Calculations on the (10-10) surface plane of Ga5AlN6 in P31m, No. 157 (4.8 Å thick) with DFT-r2SCAN yield an electron affinity of 4.09 eV.

Experiment gives CuAlTe2 (I-42d) a band gap of 2.06 eV. Calculations on chalcopyrite CuAlTe2 with DFT-HSE06 yield a theoretical smallest direct gap of 1.950 eV.

When SiO2 (amorphous) is measured, the mean surface energy is 0.259 J/m² (296 K, heat of solution). Calculations on the (100) surface plane of stishovite (SiO2) in P42/mnm, No. 136 (10.5 Å thick) with vdW-DF-cx (remark: doubtful: it includes the strain energy of another functional's geometry) yield a surface energy of 1.57 J/m².

With PET-OMat-S (machine-learned potential), we obtain for the neutral V_S defect (next to 2 Hf and 1 Sn) in a sheet of Hf3SnSe2S6 (pure-element reservoirs, 36-atom supercell) a defect formation energy of 1.40 eV.

With PBE+D3, we obtain for a 2D sheet of BiSb3Se3Te3 in Pm, No. 6 (3-layer stack) (remark: doubtful: it includes the strain energy of another functional's geometry) a cleavage energy of 0.43 J/m².

Calculations on the (11-20) surface plane of WSiC2 in R3m, No. 160 (6.2 Å thick) with PET-OMAD-S (machine-learned potential) yield a surface energy of 2.24 J/m².

Calculations on the Mn_Pt defect in Pt (substituted fraction x = 1/27) with DFT-PBEsol yield a density of states within about 0.4 eV of the Fermi level of 1.387 states/eV per atom, a spin polarisation near the Fermi level of 5.14 %, a net spin moment of the cell of 4.916 μB and a largest spin moment on one atom of 3.662 μB.

With DFT-PBEsol, we obtain for the Sn_B defect in LiBSiO4 in I-4, No. 82 (substituted fraction x = 1/5) a net spin moment of the cell of 1 μB and a largest spin moment on one atom of 0.110 μB.

With r2SCAN+D3(BJ), we obtain for NbMoW2Se8 in Pmm2, No. 25 an energy of formation of -0.73 eV per atom.

As measured, InSb (F-43m) has an electron affinity of 4.59 eV (300 K). Calculations on the (10-10) surface of wurtzite InSb in P63mc (15.9 Å film) with DFT-HSE06 yield an electron affinity of 3.83 eV.

With HSE06@PBE, we obtain for the (100) surface of MgTaNbO6 in P-421m (4.7 Å film) a theoretical band gap of 5.05 eV.

Calculations on InGaAl4N6 in R3, No. 146 with DFT (LDA) (remark: doubtful: it includes the strain energy of another functional's geometry) yield an energy of formation of -1.45 eV per atom.

Calculations on LaSiGeTaO8 in I-4m2, No. 119 with SevenNet-l3i5 (machine-learned potential) yield a volume of 12.6 Å³ per atom.

Calculations on the (010) surface plane of LiSr2Ge3 in Pnnm, No. 58 (5.9 Å thick) with DFT-PBE yield a work function of 2.00 eV.

Calculations on the As_S defect in B2S2Te in I41md, No. 109 (substituted fraction x = 1/12) with DFT-PBE yield a lattice constant a of 6.263 Å, a lattice constant c of 8.821 Å, a mean distance from the doped site to its 3 nearest neighbours of 2.114 Å and a change in volume per atom of 1.326 %.

With PET-MAD-S 1.6 (machine-learned potential), we obtain for In4Ga2As2PSb3 in C2 a bulk modulus of 52 GPa.

With PET-OMAD-S (machine-learned potential), we obtain for the (001) surface of LiZn in Fd-3m (7.4 Å film) a surface energy of 0.94 J/m².

Calculations on the (111) surface plane of Ba in Fm-3m, No. 225 (14.3 Å thick) with PET-OMat-S (machine-learned potential) yield a surface energy of 0.18 J/m².

Experiment gives BaS3 (P21212) a volume of 24.16 Å³/atom (diffraction). Calculations on BaS3 in P-421m with DFT-PBE yield a volume of 25.7 Å³ per atom.

Calculations on Pd4Pt2Ge3 in Amm2, No. 38 with PET-OMat-S (machine-learned potential) yield a bulk modulus of 160 GPa.

Calculations on the Mn_Ta defect (site 1 of 2) in TaN in P63/mmc, No. 194 (substituted fraction x = 1/16) with DFT-PBE yield a density of states within about 0.4 eV of the Fermi level of 0.286 states/eV per atom, a spin polarisation near the Fermi level of 11.75 %, a net spin moment of the cell of 2.371 μB and a largest spin moment on one atom of 2.553 μB.

Calculations on a 2D sheet of NbWTe4 in Pmn21, No. 31 (2-layer stack) with DFT (LDA) yield a density of states within about 0.2 eV of the Fermi level of 0.401 states/eV per atom.

Calculations on the Mo_Nb defect in A15 Nb3Al in Pm-3n, No. 223 (substituted fraction x = 1/24) with LAK (remark: doubtful: it includes the strain energy of another functional's geometry) yield a substitution energy of 0.02 eV.

Calculations on tetragonal gamma-LiAlO2 with PBEsol+D3(BJ) yield a theoretical smallest direct gap of 4.643 eV.

Calculations on the neutral V_Li defect in ordered Cs0.5Li0.5Br in P4/nmm, No. 129 (pure-element reservoirs, 32-atom supercell) with PET-OMat-S (machine-learned potential) yield a defect formation energy of 2.91 eV.

With PET-OMat-S (machine-learned potential), we obtain for the (110) surface plane of Fe2CoNiB2 in Fmm2, No. 42 (5.3 Å thick) a surface energy of 2.51 J/m².

In the lab, the (110) surface of GaP (F-43m) shows a surface energy of 1.9 J/m² (zinc-blende, (110) face). With DFT-PBE, we obtain for the (110) surface plane of GaP (11.7 Å thick) a surface energy of 0.75 J/m².

With PET-OMat-S (machine-learned potential), we obtain for Zn3HgCd4Te8 in C2, No. 5 a volume of 33.7 Å³ per atom.

Calculations on the K_Ba defect in rhombohedral BaTiO3 (1-in-7 doping, with -1% equibiaxial strain parallel to (0001)) with DFT-PBE yield a lattice constant a of 5.691 Å, a lattice constant c of 7.084 Å, a mean distance from the doped site to its 12 nearest neighbours of 2.881 Å and a change in volume per atom of -0.444 %.

Calculations on Cd2Mg5Zn3Te10 in Pm, No. 6 with DFT-PBEsol yield an energy of formation of -0.59 eV per atom.

As measured, WS2 (R3m) has an ionisation energy of 5.74 eV (film, 1 layer). With rev-vdW-DF2, we obtain for a 2D sheet of 3R-WS2 in R3m, No. 160 (4-layer stack) (remark: doubtful) an ionization potential of 5.21 eV.

Calculations on the (100) surface plane of KAlF4 in I-4m2, No. 119 (18.3 Å thick) with DFT (LDA) yield a theoretical smallest direct gap of 5.809 eV.